DFT results

silicon(IV) oxide (space group P6_222) (+2.25% shear strain between [1-100] and [11-20]) was studied in rigid-ion Morse (force field), where its E(ε) − E(0) equals 1.266 meV atom⁻¹ and its σ_shear equals 1.298 GPa.
Within DFT-PBEsol, LiMn4O8 (space group R-3m) is found to have a lattice parameter a of 5.637 angstrom and a theoretical density of 4.278 g cm⁻³.
SnSi3Ge4 (space group Amm2) (-2% biaxial strain in the (001) plane) was studied in DFT-PBE, where its E(ε) − E(0) equals 7.626 meV atom⁻¹ and its direction-averaged in-plane stress σip (positive for tension) equals -2.567 GPa.
TiGa2AlP4 (space group Pm) was studied in PET-OMat-S (machine-learned potential), where its cell volume per atom equals 21.4 Å^3/atom.
Within DFT (LDA), Au3Ag (space group Pm-3m) (on the lattice of Au3Zn) is found to have a longitudinal wave velocity of the polycrystalline aggregate of 3.889 km/s, a S-wave velocity of the polycrystalline material of 1.548 km/s and a Debye temperature from elastic constants of 207.4 K.
Pb2SnHf3O9 (space group P4/mmm) was studied in DFT-PBE (remark: doubtful: it includes the strain energy of another functional's geometry), where its ΔEf equals -2.60 eV per atom.
ordered Cd0.25Zn0.75O (space group I-42m) (on the lattice of MgZn3O4) was studied in PBE+D4, where its calculated band gap equals 0.32 eV. Experimentally, Cd0.25Zn0.75O (alloy, P63mc) has a band gap of 2.46 eV (film, near-band-edge luminescence).
Y3Sc4InN8 (space group Pmmm) was studied in DFT-PBEsol, where its bulk modulus B equals 189 GPa.